First-principles data

At the MACE-MPA-0 (machine-learned potential) level, tetragonal CdLiPO$_{4}$ [I-4, No. 82] (under biaxial strain of +1.6% in the (110) plane) shows an atomic volume of 14 A^3/atom. In experiments on unstrained CdLiPO4 (Pna21), the volume is 11.54 Å³/atom (diffraction).
At the DFT-PBEsol level, monoclinic Bi$_{4}$CrMo [C2, No. 5] (uniaxial strain ε = +3% along [001]) shows an average DOS within approximately ±0.4 eV of the Fermi level of 0.791 states/eV per atom, a largest on-site spin moment of 3.107 Bohr magnetons, an elastic strain energy of 6.209 meV/atom and a σ (uniaxial, tension positive) of 2.717 GPa.
According to DFT-PBE, Ga3Li [Pm-3m] (-2.4% biaxial strain in the (111) plane, other dimensions held) has a mean distance to the closest neighbouring atom of 2.817 Å, a minimum first-shell coordination distance d$_{min}$ of Li of 2.817 Å and a maximum distance from Li to its first-shell neighbors of 2.864 Å.
According to PET-OMat-S (machine-learned potential), tetragonal Sn$_{2}$Pd$_{2}$Eu [P4/nmm, No. 129] (under biaxial strain of +0.75% in the (100) plane) has an elastic strain energy of 0.726 meV/atom and a direction-averaged in-plane stress σ$_{ip}$ (positive for tension) of 0.628 GPa.
According to DFT-HSE06, tetragonal HfCe$_{3}$O$_{8}$ [P4/mmm, No. 123] has a computed minimum direct band gap of 3.468 eV.
At the DFT-PBE level, orthorhombic ZnSiO$_{3}$ [Pmn2$_{1}$, No. 31] shows an atomic volume of 14 A^3/atom. When ZnSiO3 (C2/c) is measured, the volume is 11.05 Å³/atom (diffraction).
According to DFT (LDA), trigonal ordered In$_{0.5}$Ga$_{0.5}$Sb [P3m1, No. 156] (remark: doubtful) has an elastic stiffness constant C$_{44}$ of 21.39 GPa, a ν (Hill average) of 0.281, a H$_{V}$ (empirical estimate) of 3.854 GPa, a longitudinal wave speed c$_{L}$ in a polycrystal of 3.805 km s⁻¹, a polycrystalline transverse sound velocity of 2.102 km s⁻¹ and an elastic Debye temperature θ$_{D}$ of 222.5 K.
At the RPBE level, cubic HfN [F-43m, No. 216] (remark: doubtful: it includes the strain energy of another functional's geometry) shows a relative energy E$_{rel}$ (reference: P63/mmc structure) of 193.7 meV/atom.
At the DFT-PBE level, cubic ScAuK$_{2}$Cl$_{6}$ [Fm-3m, No. 225] shows a direction-averaged hole mass m$_{h}$ (harmonic mean) of 0.835 m_e.
At the PBE+D3(BJ) level, monoclinic W$_{3}$NbS$_{7}$Se [Cm, No. 8] (uniaxial strain ε = +1% along [100]) shows a unit-cell parameter a of 25.03 Å, a lattice constant b of 3.207 Å, a c-axis lattice parameter of 5.557 Å, a density of 7.251 g/cm³, a mean distance to the closest neighbouring atom of 2.423 Å and a minimum first-shell coordination distance d$_{min}$ of W of 2.406 Å.
At the DFT-PBEsol level, cubic GeTe (under biaxial strain of -3% in the (001) plane) (remark: doubtful) shows an elastic strain energy of 26.72 meV/atom.
According to DFT-PBEsol, trigonal GaB$_{2}$N$_{2}$P [P3m1, No. 156] has a computed minimum direct band gap of 0.694 eV.
At the DFT-PBEsol level, t-HfO$_{2}$ shows an atomic volume of 11 A^3/atom. In the lab, HfO2 (P21/c) shows a volume of 11.53 Å³/atom (diffraction).
At the GW (G0W0 from PBE) level, tetragonal Cs$_{3}$BrI$_{2}$ [P4/mmm, No. 123] (under biaxial strain of +1.5% in the (001) plane) shows a computed minimum direct band gap of 6.038 eV.
According to DFT (LDA), orthorhombic ordered In$_{0.5}$Ga$_{0.5}$P$_{0.5}$As$_{0.5}$ [I2$_{1}$2$_{1}$2$_{1}$, No. 24] (remark: doubtful: the gap is so narrow that the bands may be inverted) has a direction-averaged hole mass m$_{h}$ (harmonic mean) of 0.058 m_e.
According to DFT-r2SCAN, rhombohedral CuAl [R-3m, No. 166] (under biaxial strain of +1% in the (10-10) plane) has an average DOS within approximately ±0.2 eV of the Fermi level of 0.295 states/eV per atom.